Computed values

formula, space group, case, functional, remark, result, experiment
cubic inverse perovskite Ca3SiO, -, -, r²SCAN, -, enthalpy of formation -1.64 eV atom⁻¹, -
Rb2PdAu2(CN)4, P-1, -, HSE06, -, calculated Eg^dir 3.63 eV; calculated SOC-corrected band gap 3.56 eV; D_calc 3.87 g/cm3, -
MnZrN, P4/mmm, -, r²SCAN+rVV10, -, average volume per atom 12.9 Å3/atom, -
cesium manganese chloride (CsMnCl3), R-3m, -, r²SCAN+rVV10, -, calculated Eg^dir 3.43 eV, -
CdZnB4S8, P-4, -, r²SCAN, -, average volume per atom 16.5 Å3/atom, -
RbLaSe2, R-3m, -, r²SCAN+rVV10, -, average volume per atom 33.7 Å3/atom, "volume = 33.60 Å³/atom (153 K, diffraction)"
K4MgP2, R-3m, -, r²SCAN, -, enthalpy of formation -0.47 eV atom⁻¹, -
W2NCl8, P-1, -, r²SCAN+U+rVV10, the magnetic order is undecided, maximum local magnetic moment 0.26 μB; volume magnetization μ0M 0.04 T; FM stabilisation energy against the most favourable competing order 0.0 meV per magnetic atom, -
potassium bismuth sulfide (KBiS2), R-3m, -, r²SCAN+rVV10, -, calculated energy band gap 1.78 eV, "band gap = 1.55 eV (powder, diffuse reflectance)"
TlBCl4, P-421c, -, HSE06, -, calculated Eg^dir 5.80 eV, -
K2CuO2, Immm, -, r²SCAN+rVV10, -, maximum local magnetic moment 0.58 μB; volume magnetization μ0M 0.00 T; FM stabilisation energy against the most favourable competing order -9.6 meV per magnetic atom, -
Pb2Ti4O9F2, C2/m, -, r²SCAN, -, D_calc 6.18 g/cm3; energy above the convex hull of competing phases -4 meV/atom; crystal binding energy relative to isolated atoms 6.01 eV atom⁻¹, -
SrInGeH, P3m1, -, r²SCANh, -, enthalpy of formation -0.51 eV atom⁻¹, -
NbSiS, P4/nmm, -, r²SCAN+rVV10, -, enthalpy of formation -0.83 eV atom⁻¹, -
FeB-type lanthanum monosilicide, -, -, r²SCAN, -, D_calc 5.35 g/cm3, "density = 5.386 g/cm³ (orthorhombic, X-ray density)"
CeNiGa6, P4/mmm, -, r²SCAN, -, maximum local magnetic moment 0.98 μB; abs(P(EF)) 0.0 %, -
Tb2Pd2Pb, P4/mbm, -, PBE, -, average volume per atom 23.0 Å3/atom, volume = 22.15 Å³/atom (diffraction)
MgTiO, P3m1, -, r²SCAN+rVV10, -, average volume per atom 12.3 Å3/atom, -
KCaAs, F-43m, -, HSE06, -, calculated Eg^dir 2.17 eV; D_calc 2.58 g/cm3; energy above the convex hull of competing phases 169 meV/atom, -
Li2Co2GeO5, P-1, -, r²SCAN+U, -, maximum local magnetic moment 2.59 μB; volume magnetization μ0M 0.38 T; FM stabilisation energy against the most favourable competing order -25 meV per magnetic atom, -
Li4VO4F, Cc, -, PBE, -, enthalpy of formation -2.50 eV atom⁻¹, -
BaPbF4, P21/m, spin-unpolarized, PBE0, -, average volume per atom 17.3 Å3/atom, -
lead bromochloride (PbBrCl), Imma, -, r²SCAN+rVV10, -, enthalpy of formation -1.21 eV atom⁻¹, -
CIPS (CuInP2S6), P31c, -, r²SCAN+rVV10, -, enthalpy of formation -0.45 eV atom⁻¹, -
CuSbOS, Pmn21, -, HSE06, -, calculated energy band gap 1.64 eV, -
YMnRuO6, P-31c, -, r²SCAN, -, D_calc 5.35 g/cm3; energy above the convex hull of competing phases -25 meV/atom; crystal binding energy relative to isolated atoms 5.64 eV atom⁻¹, -
LuVCo2Sb2, R3m, -, LDA, -, calculated Eg^dir 0.89 eV, -
NaCrW2O8, P2/c, -, r²SCAN+U, -, D_calc 6.81 g/cm3; energy above the convex hull of competing phases -8 meV/atom, -
MgZrN2, R-3m, -, r²SCAN, -, D_calc 5.21 g/cm3; crystal binding energy relative to isolated atoms 5.84 eV atom⁻¹, -
LiLuF4, I41/a, -, r²SCAN+rVV10, -, magnetic moment 0.00 Bohr magnetons per atom, -
Ce2N2Se, P-3m1, -, r²SCAN, -, enthalpy of formation -1.90 eV atom⁻¹, -
potassium tetraperoxotantalate (K3Ta(O2)4), I-42m, -, "G₀W₀@r²SCAN, before the exciton", -, "calculated Eg (G0W0, no excitonic correction) 6.83 eV", -